Crystal  Symmetry  Case  Functional  Remark  Result  lab value
KNaGa2O4  #2  -  DFT (PBEsol)  doubtful  harmonic mean of the directional hole effective masses 2.146 mₑ  -
AlSe  -  sheet, in the GaSe lattice  PBE0@PBE  -  EA 3.28 eV  -
NiO  #166  -  DFT (PBEsol)  -  arithmetic mean of the Voigt and Reuss shear moduli 77.06 GPa; VRH Young's modulus 207.4 GPa; C11 325.1 GPa; C12 166.6 GPa; C13 186.7 GPa; C33 288.8 GPa  shear modulus = 89.5 GPa (trigonal, single crystal, 300 K, Hill average from single-crystal constants, ultrasonic pulse), Young's modulus = 231.9 GPa (single crystal, 298 K, Voigt-Reuss-Hill average of measured pseudocubic elastic constants)
L12 Pt3Fe  -  -  EAM (force field)  not the ground state  arithmetic mean of the Voigt and Reuss shear moduli 78.42 GPa; VRH Young's modulus 214.8 GPa; C11 346.4 GPa; C12 239.4 GPa; C44 101.3 GPa  -
face-centered cubic Ru  -  -  LAK  -  bulk modulus 280 GPa  Ru (P63/mmc): bulk modulus = 321 GPa
tetragonal BaTiO3  P4mm  +1.5% biaxial strain in the (100) plane  PET-MAD-S 1.6 (machine-learned potential)  -  energy relative to the unstrained structure 3.742 meV/atom; half-trace of the in-plane stress tensor (compression negative) 2.933 GPa  -
ordered Sc0.5Al0.5N  #166  -  DFT (PBE)  -  mean electronic dielectric constant ε∞ 7.980  -
ringwoodite (Mg2SiO4)  -  -2% biaxial strain parallel to (001)  DFT (PBEsol)  -  CBM effective mass 0.39 mₑ  -
ordered InSe0.25S0.75  #164  ordering with P-3m1 symmetry, 17% of pairs unlike  r2SCAN+D3(BJ)  -  density 4.835 g/cm3; nearest-neighbor distance averaged over all atoms 2.552 angstrom; unit-cell edge length a 3.908 angstrom; lattice parameter c 32.95 angstrom  -
CaMg2PBi  #156  +2.4% biaxial strain parallel to (11-20)  DFT (PBEsol)  -  strain component in the direction normal to (11-20) -1.615 %  -
GaAl2BAs4  Cm  -  SevenNet-l3i5 (machine-learned potential)  without LO-TO splitting  ω_max(Γ) 536 cm⁻¹  -
CuO  #131  +1.2% biaxial strain parallel to (001)  DFT (PBE)  -  theoretical band gap 0.00 eV  -
β-NaFeO2-type ZnGeN2  -  +1.5% biaxial strain parallel to (001)  DFT (PBE)  -  CBM effective mass 0.17 mₑ  -
Zn3S2Se  #8  -  vdW-DF2  -  harmonic mean of the directional hole effective masses 0.327 mₑ  -
Mn3SnC  #115  -  LAK  -  magnetic moment per atom 0.00 μ_B/atom  Mn3SnC (cubic antiperovskite, Pm-3m): saturation moment per atom = 0.234 μB (powder, 5 K, SQUID magnetization)
Ga2AlBN2As2  #156  -  DFT (PBE)  -  atomic volume 15.0 A^3/atom  -
NiAs-type RhBi  P63/mmc  -  DFT (PBEsol)  without LO-TO splitting  ω_max(Γ) 186 cm⁻¹  -
In4Ga3BN8  Pm  -  PET-OMat-S (machine-learned potential)  -  heat of formation -0.12 eV/atom  -
Ge4STeSe2  #6  biaxially strained by -1.5% in the (001) plane, cell otherwise fixed  SCAN  -  theoretical lowest direct band-gap energy E_dir 0.818 eV  -
ordered Zn0.5Hg0.5Br2  -  sheet, +2.4% equibiaxial in-plane strain  DFT (PBEsol)  -  EA 4.76 eV  -
Al3InN4  Pm-3m  -1% uniaxial strain along [110]  PET-OMat-S (machine-learned potential)  -  lowest ω_opt(Γ) (< 0 if imaginary) 133.3 cm⁻¹  -
Cd2SbVAs4  #25  -  DFT (PBEsol)  -  heat of formation 0.10 eV/atom  -
ordered MoS1.75Se0.25  #156  -1.5% biaxial strain parallel to (0001)  PBE+D3(BJ)  -  CBM effective mass 0.58 mₑ  -
AuCuCd2Pb2  #22  -  DFT (PBE)  -  density 10.81 g/cm3; nearest-neighbor distance averaged over all atoms 2.902 angstrom  -